First-principles data

At the WC level, Nb3V3Sn2 [R32] (-0.8% biaxial strain in the (0001) plane) shows a volume per atom of 16.7 Å^3/atom.
At the GLLB-SC level, PbSnO3 [R32] shows a theoretical energy gap of 2.87 eV. Experiment gives PbSnO3 (Fd-3m) a band gap of 2.8 eV (powder, UV-vis diffuse reflectance).
According to DFT-LDA, ZrCl [R-3m] has a volume per atom of 21.2 Å^3/atom. When ZrCl (R-3m) is measured, the volume is 22.37 Å³/atom (diffraction).
At the DFT-LDA level, Pb₂Pt [P31m, No. 157] shows a volume per atom of 24.3 Å^3/atom.
According to MACE-MPA-0 (machine-learned potential), GeO₆Si₂ [C2, No. 5] has a volume per atom of 13.6 Å^3/atom.
According to DFT-LDA, Ge₆Si₅Sn [Pmm2, No. 25] (remark: doubtful: the gap is so narrow that the bands may be inverted) has an average electron effective mass of 0.25 mₑ.
According to DFT (PBEsol), BaCa₂Sn₂Sr [Pmn2₁, No. 31] (strained +1.8% in shear between [001] and [100]) has an average nearest-neighbor distance of 3.286 Å, a min. Sn–1NN distance of 3.172 Å and a longest Sn–neighbour distance in the first coordination sphere of 3.800 Å.
According to DFT (PBE), zinc-blende ZnS [F-43m] has a static ε_r of 9.4. When it is measured, the static permittivity is 8.4 (cubic).
According to PW91, AsCaCo₂P [I4mm, No. 107] (remark: doubtful: it includes the strain energy of another functional's geometry) has a ΔH_f of -0.72 eV/atom.
According to DFT (PBE), a sheet of GeNBr has an average nearest-neighbor distance of 2.186 Å, a geometric thickness (center to center of the outermost atoms) of 5.588 Å, a cell parameter a of 3.321 Å, a cell length b of 3.884 Å and a Ge-site bond length averaged over the 4 nearest neighbours of 2.019 Å.
According to CHGNet 0.3.0 (machine-learned potential), CoSiV [Pnma, No. 62] ((100) in-plane biaxial strain of -3%, no out-of-plane cell relaxation) has a strain energy of 29.32 meV atom⁻¹ and an average of the two in-plane principal stresses (tension taken as positive) of -15.11 GPa.
At the DFT (PBE) level, a two-dimensional crystal of Mo₃SSe₇W (both in-plane lattice constants changed by -1%) (remark: doubtful) shows an electron affinity of 3.83 eV.
According to DFT (PBEsol), ordered Hg₀.₅Zn₀.₅Se [P3m1, No. 156] (uniaxially strained by +2.4% along [11̄00]) has a mean lateral strain ε_lat of -0.828 %.
According to DFT (PBEsol), B₄Pt₅ [P6₃/mmc, No. 194] has a theoretical energy gap of 0.00 eV.
According to HSE06@PBE, a sheet of InSbSeTe2 (+1.5% biaxial strain in its plane) (remark: doubtful) has an IP of 5.81 eV.
At the vdW-DF-cx level, KTaS3 [R3c] shows a ΔH_f of -1.32 eV/atom.